First-principles data

tetragonal LiZnPS4 (I-4), pressurized to 4.5 GPa
functional: DFT (PBEsol)
cell volume per atom: 18.6 A^3/atom
experiment: LiZnPS4 (I-4) at ambient pressure: volume 20.96 Å³/atom (diffraction)

WVSi4 (P4/mmm)
functional: DFT (PBE)
cell volume per atom: 13.3 A^3/atom

WZ InP
functional: rSCAN
cell volume per atom: 25.6 A^3/atom
experiment: InP (F-43m): volume 25.03 Å³/atom (diffraction)

ZnO, biaxial ε_∥ = -1.5%, (0001) plane
functional: rigid-ion Morse (force field)
cell volume per atom: 11.5 A^3/atom
experiment: unstrained ZnO (P63mc): volume 11.90 Å³/atom (293 K, diffraction)